Computed values

RuCuZnGa (space group Pmmm) by r2SCAN meta-GGA -> principal EFG component Vzz at the Ga site 7.23 ×10²¹ V/m², electric field gradient asymmetry η at the gallium nucleus 0.92, abs(CQ) for Ga 29.9 MHz, highest-frequency Ga NQR line 16.9 MHz
Ba2Al3 (space group Immm) by r2SCAN meta-GGA -> E_form -0.20 eV atom⁻¹
NiTiVS4 (space group Imma) by r²SCAN with spin–orbit coupling -> μ_orb of Ni (spins ∥ b) 0.066 μB, μ_orb of Ti (spins ∥ b) -0.005 μB, μ_orb of V (spins ∥ b) -0.027 μB, Ni orbital moment for magnetization along the a axis 0.075 μB, Ti orbital moment for magnetization along the a axis -0.006 μB, V orbital moment for magnetization along the a axis -0.024 μB
Sr2Cu4AgSb3 (space group P-4m2) by r2SCAN meta-GGA -> principal EFG component Vzz at the Sr site 1.62 ×10²¹ V/m², electric field gradient asymmetry η at the strontium nucleus 0.13, abs(CQ) for Sr 11.9 MHz, highest-frequency Sr NQR line 1.98 MHz, principal EFG component Vzz at the Ag site 9.20 ×10²¹ V/m², electric field gradient asymmetry η at the silver nucleus 0.00
BaSnBi (space group Immm) by r²SCAN+rVV10 -> average volume per atom 37.7 Å^3/atom
NiCr2GeO6 (space group R3) by r²SCAN+U -> mean Ni spin moment together with the spin it induces in its surroundings 2 μB
ZnCo2F6 (space group P-31m) by r²SCAN+U -> elastic modulus c11 173 GPa, elastic modulus c12 97.5 GPa, elastic modulus c13 89.5 GPa, elastic modulus c33 119 GPa, elastic modulus c44 53.3 GPa, elastic modulus c15 -5.3 GPa
YRh4CuGa2 (space group P4/mmm) by r2SCAN meta-GGA -> occupation n_4d per Y atom 2.2, centre of gravity of the occupied Y 4d states with respect to the Fermi energy -3.06 eV, occupation n_4d per Rh atom 8.4, centre of gravity of the occupied Rh 4d states with respect to the Fermi energy -2.32 eV, occupation n_3d per Cu atom 9.7, centre of gravity of the occupied Cu 3d states with respect to the Fermi energy -2.42 eV
C19H15BrO3 (space group P-1) by r²SCAN+rVV10 -> electron effective mass for density of states calculations 5.3 m_0, effective density of states for electrons at room temperature 3.1e+20 cm^-3, gap to the next-higher conduction band 0.11 eV, effective hole mass 3.9 m_0, hole DOS mass mdh 4.0 m_0, valence-band effective DOS at room temperature 2e+20 cm^-3
La3InAl2 (space group P-3m1) by r2SCAN meta-GGA -> electronic density of states at the Fermi level N(EF) 0.30 per eV per atom
Mg6Ga5 (space group C2/m) by r2SCAN meta-GGA -> Bader volume averaged over Mg sites 9.6 Å^3, Bader volume averaged over Ga sites 32.7 Å^3
Pu2I5 (space group C2/c) by r²SCAN+U -> occupation n_6d per Pu atom 1.7, occupation n_5f per Pu atom 5.6, centre of gravity of the occupied Pu 5f states with respect to the Fermi energy -1.39 eV, occupation n_5p per I atom 5.2, centre of gravity of the occupied I 5p states with respect to the Fermi energy -3.36 eV
Na2NiRhF8 (space group Cmmm) by r²SCAN+U shifted to the HSE06 gap -> absorption threshold for vertical transitions at α = 10 μm⁻¹ 3.57 eV, α_direct at λ = 589 nm 0.028 per μm, theoretical maximum power conversion efficiency of a 0.5 μm thick solar cell from direct absorption 14.9 %
PbP2O7 (space group P21) by r2SCAN meta-GGA -> mh* (8° from a*) 5.3 m_0, b-axis hole effective mass 9.4 m_0, m* of holes at 8° from the c-axis 14 m_0
ZnGa4Al4 (space group I4/mmm) by r2SCAN meta-GGA -> volume-normalized absorption cross section of a small nanosphere in water (400–700 nm) 2.0 μm²/μm³, volume-normalized absorption cross section of a small nanosphere in water (700–1350 nm) 0.71 μm²/μm³
Sr2RuAuN (space group P4/mmm) by r2SCAN meta-GGA -> interband contribution to ε2 at 0.5 eV 19, interband contribution to ε2 at 0.75 eV 25, interband contribution to ε2 at 1 eV 23, interband contribution to ε2 at 1.25 eV 19, interband contribution to ε2 at 1.5 eV 14, interband contribution to ε2 at 2 eV 9.2
CaGaAl (space group Pnma) by r2SCAN meta-GGA -> interband contribution to ε2 at 0.5 eV 30, interband contribution to ε2 at 0.75 eV 21, interband contribution to ε2 at 1 eV 31, interband contribution to ε2 at 1.25 eV 27, interband contribution to ε2 at 1.5 eV 26, interband contribution to ε2 at 2 eV 27
chalcopyrite AgGaSe2 by r²SCAN+rVV10 -> Bader volume averaged over Ag sites 23.1 Å^3, Bader volume averaged over Ga sites 14.6 Å^3, Bader volume averaged over Se sites 30.1 Å^3
La3Pt2Al9 (space group Immm) by r2SCAN meta-GGA -> volume-normalized absorption cross section of a small nanosphere in water (400–700 nm) 14 μm²/μm³, volume-normalized absorption cross section of a small nanosphere in water (700–1350 nm) 4.3 μm²/μm³
Na2Tl2P2S6 (space group C2/m) by r²SCAN+rVV10 -> energy offset between the first and second valence bands 0.15 eV
Na3GdI3Br3 (space group R3) by r²SCAN+rVV10 -> electron effective mass for density of states calculations 31 m_0, effective density of states for electrons at room temperature 4.4e+21 cm^-3, E(next same-spin CB) − E(lowest CB) 0.03 eV, separation between Ec↑ and Ec↓ 1.03 eV, effective hole mass 2.2 m_0, hole DOS mass mdh 3.1 m_0
RbKRhF6 (space group P3m1) by r2SCAN meta-GGA -> average volume per atom 15.3 Å^3/atom
K2AgP (space group Cmcm) by r²SCAN+rVV10 -> average volume per atom 27.4 Å^3/atom; vs experimental value: volume 28.14 Å³/atom (diffraction)
Heusler TbPd2Sn by r2SCAN meta-GGA -> unscreened Drude plasma energy 4.45 eV, lowest plasmon energy 12.90 eV, Q_LSP (−ε′/ε″) at 633 nm 0.39, total solar absorptance of an opaque surface 44 %, visible light transmittance of a 10 nm film 41 %, mean imaginary dielectric constant ε₂ due to interband transitions at wavelengths of 800 to 2500 nm 32